Simulation summary

Calculations on calcite-type strontium carbonate (+3% uniaxial strain along [1-100], other dimensions held) with SevenNet-l3i5+D3(BJ) (machine-learned potential) yield a total energy per atom referenced to zero strain of 4.592 meV/atom and an axial stress under uniaxial loading (tensile positive) of 3.295 GPa.
Calculations on ordered Hf0.2Zr0.8N in Immm, orthorhombic with DFT (PBEsol) yield an atomic volume of 11.7 A^3/atom.
Calculations on rock-salt scandium nitride (+2.25% shear strain between [110] and [001]) with DFT (PBE) yield an electronic density of states near the Fermi level (within about 0.2 eV) of 0.024 states/eV per atom.
Calculations on C2SiTaTi2 in P-6m2, hexagonal with AM05 yield an atomic volume of 12.0 A^3/atom.
With DFT (PBEsol), we obtain for a sheet of GeBi2Te4 (-0.8% biaxial strain in its plane) a computed smallest direct gap of 0.721 eV.
Calculations on Al2Ni7Si2 in P-6m2, hexagonal with r2SCAN meta-GGA (remark: doubtful: it includes the strain energy of another functional's geometry) yield an E_f of -0.47 eV per atom.
With PET-MAD-S 1.6+D3(BJ) (machine-learned potential), we obtain for Ga2Al2As3Bi in Pm an atomic volume of 24.7 A^3/atom.
Calculations on tungsten disulfide in P63/mmc, hexagonal (+2% biaxial strain in the (0001) plane) with PET-OMat-S+D3(BJ) (machine-learned potential) yield a lowest zone-centre optic mode frequency (negative when imaginary) of 22.88 1/cm.
Calculations on S3SeTiV in P3m1, trigonal (on the lattice of TiMoS3Se) with PBE+D3(BJ) yield a mean distance to the closest neighbouring atom of 2.408 Å and an average distance from the V site to its 6 nearest neighbors of 2.379 Å.
Calculations on CdMg2O6Zn3 in Cm, monoclinic (-0.75% uniaxial strain along [001]) with r2SCAN meta-GGA yield an atomic volume of 12.4 A^3/atom.
Calculations on La2NiGeO6 in P4/mmm with PET-OMat-S (machine-learned potential) yield a single-crystal elastic constant C44 of 59.74 GPa.
With HSE06@PBE, we obtain for ordered Na0.5Li0.5S in P63/mmc, hexagonal (+3% biaxial strain in the (0001) plane) a computed smallest direct gap of 2.188 eV.
With DFT (PBEsol), we obtain for Cd2Zn2S3Se in P3m1 (-3% biaxial strain in the (0001) plane) a computed smallest direct gap of 0.951 eV.
Calculations on a two-dimensional crystal of BiGe2Sb3Te8 (+1.5% biaxial strain in its plane) with PW91 (remark: doubtful) yield an E_vac − E_VBM of 4.70 eV.
Calculations on zinc sulfide in P63/mmc, hexagonal with DFT-LDA yield an E_f of -0.77 eV per atom. Measurements on ZnS (phase not stated) find a formation enthalpy of -206 kJ/mol (298 K).
Calculations on ordered Ga0.75Al0.125In0.125P in Pm, monoclinic (+1.6% uniaxial strain along [010]) with GFN1-xTB (tight binding) yield a total energy per atom referenced to zero strain of 1.650 meV/atom and an axial stress under uniaxial loading (tensile positive) of 1.477 GPa.
With DFT (PBEsol), we obtain for Nb2O6Ti in P-3m1, trigonal (remark: doubtful) an electronic density of states near the Fermi level (within about 0.2 eV) of 0.958 states/eV per atom and a spin polarisation of the electronic states near the Fermi level of 4.12 %.
With DFT (PBEsol), we obtain for Ge2LaO6Ta in P4/mmm, tetragonal a D_calc of 6.099 g/cm3, a mean distance to the closest neighbouring atom of 2.212 Å, a length of lattice vector a of 4.235 Å, a lattice constant c of 8.519 Å and an average distance from the La site to its 6 nearest neighbors of 2.194 Å.
With GW (G₀W₀@PBEsol), we obtain for tetragonal BaTiO3 in P4mm a computed smallest direct gap of 3.801 eV. As measured, BaTiO3 (P4mm) has a smallest direct gap of 3.05 eV (tetragonal, single crystal, 298 K, from k^2 extrapolation, optical absorption edge).
Calculations on CdCr6Ge in Pm-3, cubic (+1.6% biaxial strain in the (001) plane) with DFT (PBEsol) yield an atomic volume of 12.7 A^3/atom.
With DFT (PBE), we obtain for beta-cobalt aluminide a D_calc of 6.169 g/cm3, a mean distance to the closest neighbouring atom of 2.467 Å, a length of lattice vector a of 2.849 Å and an average distance from the Co site to its 8 nearest neighbors of 2.467 Å. Experiment gives it a density of 6.14 g/cm³ (B2, from lattice parameters) and a = 2.86 Å.
Calculations on gold with DFT-LDA yield a single-crystal elastic constant C44 of 37.21 GPa. In the lab, it shows a C44 of 41.5 GPa (single crystal).
Calculations on Ni3Pd3Si2 in Pmmm, orthorhombic with DFT (PBE) (remark: doubtful: it includes the strain energy of another functional's geometry) yield an E_f of -0.37 eV per atom.
Calculations on AgAl2Ti in P4/mmm, tetragonal with PET-OMat-S (machine-learned potential) yield a polycrystalline shear modulus in the Voigt-Reuss-Hill approximation of 56.12 GPa, a Young's modulus E in the Hill approximation of 142.9 GPa, a single-crystal elastic constant C11 of 169.6 GPa, a single-crystal elastic constant C12 of 69.32 GPa, a single-crystal elastic constant C13 of 79.99 GPa and a single-crystal elastic constant C33 of 149.7 GPa.